compound	space group	theory	volume [Å3/atom]	measured
hexagonal Co3 Ir1	#187	r2SCAN	11.9	-
Cu3Au-type VPt₃	-	MACE-MPA-0 (machine-learned potential)	15.1	volume 14.49 Å³/atom (diffraction)